Computed values

Task: estimate the HSE result for tetragonal zinc manganese gallium sulfide (ZnMnGa₄S₈) (P-4).
Answer: calculated direct gap E_g^dir 3.43 eV and calculated electronic band gap E_g with SOC included 3.42 eV

Q: What does HSE give for Rb4Na2PdGe2S8 (P-1)?
A: The calculated direct gap E_g^dir is 2.96 eV and the calculated electronic band gap E_g with SOC included is 2.85 eV.

Task: estimate the HSE result for monoclinic calcium vanadium oxide (CaV₄O₁₁) (C2/m).
Answer: calculated direct gap E_g^dir 3.59 eV

Task: estimate the HSE result for hexagonal AlZrO₂N (P6₃/mmc).
Answer: calculated direct gap E_g^dir 2.91 eV and ρ 3.95 g cm⁻³

Q: What does HSE give for VO2F (Pnma)?
A: The calculated direct gap E_g^dir is 4.33 eV.

Task: estimate the HSE result for monoclinic SiTeS (P2₁/c).
Answer: calculated direct gap E_g^dir 2.75 eV and calculated electronic band gap E_g with SOC included 2.64 eV

Task: estimate the HSE result for orthorhombic SiS₂F₁₂ (Pnnm).
Answer: calculated direct gap E_g^dir 7.46 eV

Task: estimate the optB86b-vdW result for tetragonal ordered Ge₀.₇₅Si₀.₂₅S₂ (P-4).
Answer: calculated direct gap E_g^dir 2.24 eV

Q: What does HSE give for cubic Rb₄Zn₆Ga₄SnSb₁₂ (I-43m)?
A: The calculated direct gap E_g^dir is 1.32 eV.

Task: estimate the r2SCANh result for monoclinic mercury vanadium oxide (HgV₂O₆) (C2/m).
Answer: calculated direct gap E_g^dir 3.75 eV, ρ 5.41 g cm⁻³ and E_hull (compound itself excluded from the hull) -18 meV/atom

Task: estimate the HSE result for orthorhombic PtSiS (Pbca).
Answer: calculated direct gap E_g^dir 1.91 eV

Q: What does HSE give for ZnAl4P4S (R3m)?
A: The calculated direct gap E_g^dir is 3.17 eV, the ρ is 2.67 g cm⁻³ and the E_hull (compound itself excluded from the hull) is 3 meV/atom.

Task: estimate the HSE result for trigonal Au₃AsS₃ (P-3m1).
Answer: calculated direct gap E_g^dir 2.52 eV

Task: estimate the HSE result for monoclinic BaSiO₃ (C2/c).
Answer: calculated direct gap E_g^dir 6.30 eV and calculated electronic band gap E_g with SOC included 6.28 eV

Task: estimate the HSE result for monoclinic InSb₃O₆ (P2₁).
Answer: calculated direct gap E_g^dir 2.76 eV

Q: What does HSE06+D3 give for triclinic GeTe₂S₈O₁₈F₆ (P-1)?
A: The calculated direct gap E_g^dir is 2.13 eV, the ρ is 2.85 g cm⁻³ and the E_hull (compound itself excluded from the hull) is 32 meV/atom.

Q: What does HSE give for tetragonal cesium cadmium indium silicide (Cs₄CdIn₂Si₂₀) (P4₂/mmc)?
A: The calculated direct gap E_g^dir is 1.15 eV, the calculated electronic band gap E_g with SOC included is 0.99 eV, the ρ is 3.88 g cm⁻³ and the E_hull (compound itself excluded from the hull) is 11 meV/atom.

Task: estimate the rev-vdW-DF2 result for alpha-MoO₃.
Answer: calculated direct gap E_g^dir 2.68 eV and calculated electronic band gap E_g with SOC included 1.80 eV
When MoO3 (Pnma) is measured, the band gap is 3.2 eV (orthorhombic alpha-MoO3). When MoO3 (orthorhombic alpha-MoO3, Pnma) is measured, the smallest direct gap is 3.2 eV (nanostructure, diffuse reflectance spectroscopy).

Q: What does r2SCAN+U give for rhombohedral radium strontium molybdenum oxide (Ra₂SrMoO₆) (R-3)?
A: The calculated direct gap E_g^dir is 2.64 eV.

Task: estimate the HSE result for rhombohedral Al₄Si₄C₇ (R-3m).
Answer: calculated direct gap E_g^dir 2.38 eV

Task: estimate the r2SCANh result for orthorhombic lanthanum nitride (LaN) (Imm2).
Answer: calculated direct gap E_g^dir 1.77 eV, ρ 6.78 g cm⁻³ and E_hull (compound itself excluded from the hull) -221 meV/atom
Experiment gives LaN (cubic, Fm-3m) a density of 6.73 g/cm³ (298 K).

Task: estimate the HSE result for orthorhombic zinc beryllium telluride (ZnBe₂Te₃) (Cmc2₁).
Answer: calculated direct gap E_g^dir 2.98 eV, ρ 5.30 g cm⁻³ and E_hull (compound itself excluded from the hull) 14 meV/atom

Task: estimate the HSE result for SmPaO4 (P4/mmm) (remark: 4f levels left out).
Answer: calculated direct gap E_g^dir 4.21 eV

Q: What does HSE give for triclinic ordered K₀.₅Na₀.₅NiO₂ (P1)?
A: The calculated direct gap E_g^dir is 3.15 eV, the ρ is 3.66 g cm⁻³ and the E_hull (compound itself excluded from the hull) is 38 meV/atom.

Q: What does HSE give for monoclinic barium lead oxide (Ba₂Pb₃O₈) (C2/m)?
A: The calculated direct gap E_g^dir is 2.71 eV.

Q: What does HSE give for monoclinic RuOsTe₂S₂ (Pc)?
A: The calculated direct gap E_g^dir is 1.03 eV.

Task: estimate the HSE result for gamma-FeO(OH) (Cmc21).
Answer: calculated direct gap E_g^dir 3.55 eV

Q: What does HSE give for Cd3Te2S (Cc)?
A: The calculated direct gap E_g^dir is 1.49 eV.

Task: estimate the HSE result for orthorhombic silver mercury bromide (Ag₂HgBr₄) (Cmmm).
Answer: calculated direct gap E_g^dir 1.79 eV

Q: What does HSE give for cubic silver magnesium aluminum selenide (Ag₉MgAl₇Se₁₆) (P-43n)?
A: The calculated direct gap E_g^dir is 1.70 eV.

Q: What does HSE give for monoclinic ZnSnSbP (Cc)?
A: The calculated direct gap E_g^dir is 0.93 eV.

Task: estimate the HSE result for Cs2NaSbF6 (Fm-3m).
Answer: calculated direct gap E_g^dir 5.67 eV